Calculated properties

| Compound | Space group | Method | Result | experimental value |
|---|---|---|---|---|
| RbNiAsF6 | P3 | r2SCAN+rVV10 | largest local spin magnetic moment μ_spin 1.729 μB | - |
| wurtzite magnesium telluride | P6₃mc, #186 | TM | V/N 33 A^3/atom | volume 32.42 Å³/atom (diffraction) |
| Ga1 H4 In1 Na2 | Amm2, #38 | DFT (PBEsol) | E_form -0.1 eV atom⁻¹ | - |
| Mo6RhAg | Pm-3 | optB86b-vdW | D(E) averaged from about 0.2 eV below to about 0.2 eV above EF 1.168 states/eV per atom | - |
| Al2 As1 In2 N3 | R3m, #160 | hybrid DFT (HSE06) | D(E) averaged from about 0.2 eV below to about 0.2 eV above EF 0.121 states/eV per atom | - |
| Ga3 Rh2 Ru1 Sc3 | P6̄2m, #189 | hybrid DFT (HSE06) | D(E) averaged from about 0.2 eV below to about 0.2 eV above EF 0.568 states/eV per atom | - |
| Ba1 Ge3 Pd1 | I4mm, #107 | vdW-DF-C09 | D(E) averaged from about 0.2 eV below to about 0.2 eV above EF 0.377 states/eV per atom | - |
| Ba1 Ge2 Si1 Zn1 | I4mm, #107 | DFT (PBEsol) | V/N 21 A^3/atom | - |